DFT results

ZrTiSi2 (Pmm2) (at 10 GPa) was studied in MACE-MPA-0 (machine-learned potential) (remark: doubtful: it relaxed to a cell whose proportions differ from the given one's by over 8%), where its average volume per atom equals 15 Å³ per atom.
Within GGA-PBE, Sn2ZrTiO6 (P4mm) is found to have an average volume per atom of 14 Å³ per atom.
SnAsBr (P3m1, trigonal) was studied in optB88-vdW, where its average volume per atom equals 29 Å³ per atom.
SiO2 (C2, monoclinic) was studied in BLYP+D3(BJ), where its average volume per atom equals 17 Å³ per atom. In the lab, SiO2 (P3221) shows a volume of 12.58 Å³/atom (298 K, diffraction).
AlB5As6 (P-6m2, hexagonal) was studied in LDA, where its average volume per atom equals 19 Å³ per atom.
SrPbCl4 (P4/nmm) was studied in vdW-DF-C09, where its average volume per atom equals 26 Å³ per atom.
TaRuIrCo (Pmmm) was studied in MACE-MPA-0 (machine-learned potential), where its average volume per atom equals 14 Å³ per atom.
LuNbO4 (P-4m2, tetragonal) was studied in GGA-PBE, where its average volume per atom equals 11 Å³ per atom.
PbZnTe2 (R-3m, rhombohedral) was studied in GGA-PBEsol, where its average volume per atom equals 28 Å³ per atom.
Mg3CdZn2O6 (P3m1) (at 2.5 GPa) was studied in GGA-PBEsol, where its average volume per atom equals 10 Å³ per atom.
CdZn2O3 (Cm) was studied in PET-OMat-S (machine-learned potential), where its average volume per atom equals 14 Å³ per atom.
YSc2N3 (Immm, orthorhombic) was studied in r²SCAN, where its average volume per atom equals 13 Å³ per atom.
LaSi2 (P6/mmm, hexagonal) was studied in GGA-PBE, where its average volume per atom equals 22 Å³ per atom.
Ni4MgGe (P-6m2) was studied in vdW-DF, where its average volume per atom equals 13 Å³ per atom.
Na3CuCl4 (P-43m, cubic) was studied in PW91, where its average volume per atom equals 27 Å³ per atom.
Within GGA-PBEsol, Sr2ZrTiO6 (Pmm2, orthorhombic) is found to have an average volume per atom of 13 Å³ per atom.